Computed values

Co3NiCa4 [Pmm2] / MACE-MPA-0 (machine-learned potential) / mean atomic volume 22.7 A^3/atom
Ni3Cr [P4/mmm] / GAM / mean atomic volume 10.9 A^3/atom
Cr4AsP [P4/mmm], 1 + 1 superlattice / PBEsol (remark: not the ground state) / mean atomic volume 13.8 A^3/atom
Al3Cu2 [P-3m1] / HSE06 / mean atomic volume 14.8 A^3/atom
IrCoVSi3 [R3m], superlattice period 2 + 2 / SevenNet-0 (machine-learned potential) / mean atomic volume 14.6 A^3/atom
CdCaO2 [P4/mmm], superlattice period 3 + 3 / PBEsol / mean atomic volume 13.2 A^3/atom
Cd2Hg2SeTe3 [P3m1], 2 + 2 superlattice / r2SCAN / mean atomic volume 33.8 A^3/atom
PdCs2Sb2 [Cmcm] / r2SCAN / mean atomic volume 40.1 A^3/atom
PtPdTe2 [P-3m1], superlattice period 3 + 3 / r2SCAN / mean atomic volume 21.8 A^3/atom
WVLa2N4 [Pmma], superlattice period 2 + 2 / HSE06 / mean atomic volume 13.8 A^3/atom
PbSn2GaIr4 [P-6m2], superlattice period 2 + 2 / r2SCAN / mean atomic volume 19.2 A^3/atom
Ni6PtMn [P4/mmm], superlattice period 1 + 1 / r2SCAN (remark: doubtful) / mean atomic volume 11.6 A^3/atom
AlCoGe [Pnma] / PBEsol / mean atomic volume 14.1 A^3/atom
GaNbTa [I4mm] / OFR2 / mean atomic volume 16.8 A^3/atom
GaZnTi [P6_3/mmc] / PBEsol / mean atomic volume 14.8 A^3/atom
chalcopyrite SnZnAs2 / HSE06 / mean atomic volume 25.5 A^3/atom [expt.: volume 25.04 Å³/atom (diffraction)]